Simulation summary

r2SCAN+D3(BJ) gives Hf₂TiS₆ [P3̄m1] (remark: without LO-TO splitting) a highest-frequency Γ mode without LO–TO splitting of 356 cm⁻¹.
DFT-r2SCAN predicts that Ti6AlIn2N3 [C2/m] has an average DOS within approximately ±0.4 eV of the Fermi level of 0.510 states/eV per atom, a largest normal-mode wavenumber at the simulation cell's Brillouin-zone center of 602.0 cm⁻¹ and a ΔE_mix vs. R3̄m Ti₂InN and R3̄m Ti₂AlN of 5.405 meV/atom.
DFT-r2SCAN predicts that Cd₆SeTe₅ [R3] (remark: doubtful) has a direction-averaged optical dielectric constant of 7.219 and a zero-frequency electronic refractive index (directional average) of 2.687.
SevenNet-0 (machine-learned potential) gives cubic Laves phase YbCo₂ (+3% (001) biaxial strain, out-of-plane dimension fixed) an E(ε) − E(0) of 10.80 meV/atom and an average in-plane normal stress (+ tensile, − compressive) of 3.958 GPa.
DFT-HSE06 predicts that Nb₄CuSn [I422] has a bulk elastic modulus of 178 GPa.
HISS gives Hf₂PtAu [Cmmm] an average DOS within approximately ±0.2 eV of the Fermi level of 0.601 states/eV per atom and an average electron speed at the Fermi level of 5.542 10⁵ m/s.
PET-OMat-S (machine-learned potential) gives V₃W₅ [Im3̄m] ((110) plane strained biaxially by +0.75%) a lowest zone-center optical phonon frequency (negative if imaginary) of 139.0 cm⁻¹.
rMS-RPBEl gives Ca₂BiSb₂ [Immm] ((100) plane strained biaxially by +1.2%) an average volume per atom of 32 Å3/atom.
rVV10 gives Mg2SnZnO4 [Pmm2] an average volume per atom of 12 Å3/atom.
PET-OMAD-S (machine-learned potential) gives hexagonal GeO₂ a bulk elastic modulus of 36 GPa. Experiment gives GeO2 (P3221) a bulk modulus of 39.1 GPa (quartz structure, isothermal, neutron diffraction compression).
DFT-r2SCAN predicts that In₂GaAlS₄ [I4̄] has an orientationally averaged effective hole mass (harmonic average) of 0.547 mₑ.
DFT-PBEsol gives LiCu2SbS4 [I-4] an average volume per atom of 20 Å3/atom.
DFT-r2SCAN predicts that ScMnAsO [P4/nmm] ((001) plane strained biaxially by +0.5%) (remark: without LO-TO splitting) has a highest-frequency Γ mode without LO–TO splitting of 506 cm⁻¹.
PBE0 predicts that CdZnSSe [Pmm2] has a computed minimum direct band gap of 2.654 eV. Measurements on Cd0.5Zn0.5S0.5Se0.5 (wurtzite, P63mc) find a band gap of 2.45 eV (film, 300 K, optical transmission).
PET-OMAD-S (machine-learned potential) predicts that WRhCu₄ [F4̄3m] (remark: without LO-TO splitting) has a highest-frequency Γ mode without LO–TO splitting of 424 cm⁻¹.
PET-OMAD-S+D3(BJ) (machine-learned potential) predicts that Li₂TlGaTe₄ [I4̄] has a G_VRH of 10.60 GPa, a Young's modulus (Voigt–Reuss–Hill average) of 28.51 GPa, a stiffness matrix element C11 of 38.10 GPa, a stiffness matrix element C12 of 24.63 GPa, a stiffness matrix element C13 of 26.89 GPa and a stiffness matrix element C33 of 45.19 GPa.
DFT-r2SCAN predicts that AgTaCu2 [P-6m2] has a formation enthalpy of 0.2 eV per atom.
GW (G0W0 from HSE06) gives cubic perovskite CsMgCl3 [Pm-3m] a computed minimum direct band gap of 7.601 eV. When CsMgCl3 (P63/mmc) is measured, the band gap is 8.5 eV.
SevenNet-l3i5 (machine-learned potential) gives CdSiTeO₆ [P312] a stiffness matrix element C44 of 33.57 GPa, a Poisson's ratio (Voigt–Reuss–Hill average) of 0.305, a longitudinal wave speed cL in a polycrystal of 5.817 km s⁻¹, an aggregate shear-wave velocity VS of 3.084 km s⁻¹ and a Debye temperature derived from elastic moduli of 449.4 K.
MGGAC gives TaCu₂Al [P4/mmm] an average DOS within approximately ±0.2 eV of the Fermi level of 0.450 states/eV per atom and an average electron speed at the Fermi level of 6.308 10⁵ m/s.
DFT-r2SCAN gives Rh₃P₂ [P4̄m2] an a of 3.342 Å, a lattice parameter c of 6.213 Å, a theoretical density of 8.871 g cm⁻³, an average distance from each atom to its closest neighbor of 2.318 Å and an avg. distance from P to its 7 NNs of 2.401 Å.
DD-RSH-CAM gives Sr₂Ca₂Bi₂S [I4/mmm] a computed VBM–CBM gap of 1.2 eV.
DFT (LDA) predicts that Sr₂GeO₄ [Ama2] (-3% (010) biaxial strain, out-of-plane dimension fixed) has a computed VBM–CBM gap of 3.3 eV.
DFT-PBEsol gives LiHfRhPb [F-43m] a formation enthalpy of -0.5 eV per atom.